Computed values

Formula & Symmetry & System & observed & Method & Remark & Result \\
\hline
Ca2ScNbO6 & P4/mmm & - & - & DFT (PBEsol) & doubtful & m$_e$* 0.41 m0 \\
monoclinic AlC$_2$N$_2$Nb$_3$ & Cm & - & - & PET-OMat-S (machine-learned potential) & - & E$_{form}$ -0.46 eV atom⁻¹ \\
Mn5Fe5B4Si2 & Cm & -1% biaxial strain in the (001) plane & - & DFT (PBEsol) & - & net magnetic moment μ 1.00 μB per atom \\
orthorhombic HfSi$_2$Ti & Pmc2$_1$ & - & - & DFT (PBE) & - & a 3.719 Å; lattice parameter b 5.142 Å; c 6.749 Å; mass per unit volume 7.270 g/cc; mean nearest-neighbour distance 2.538 Å; shortest center-to-vertex distance in the Ti coordination polyhedron 2.653 Å \\
orthorhombic BiHf$_2$KO$_6$ & Pmm2 & - & - & PET-OMat-S (machine-learned potential) & without LO-TO splitting & highest Γ-point phonon frequency 736 cm-1 \\
rhombohedral Bi$_2$CaO$_6$Sn & R$\bar{3}$ & - & - & AM05 & - & m$_e$* 0.58 m0 \\
hexagonal-diamond Ge & P6$_3$/mmc & biaxially strained by +1.2% in the (0001) plane & unstrained Ge (4-layer polytype, P63/mmc): highest zone-centre phonon 299 cm⁻¹ (powder, Raman) & DFT-LDA & without LO-TO splitting & highest Γ-point phonon frequency 284 cm-1 \\
tetragonal BaO$_6$PbZr$_2$ & I4mm & +0.5% strain applied along the [100] axis & - & DFT (PBEsol) & - & c 8.411 Å; mass per unit volume 7.063 g/cc; mean nearest-neighbour distance 2.185 Å; shortest center-to-vertex distance in the Ba coordination polyhedron 2.866 Å; first-shell Ba bond distance (max.) 3.072 Å; average transverse strain -0.141 % \\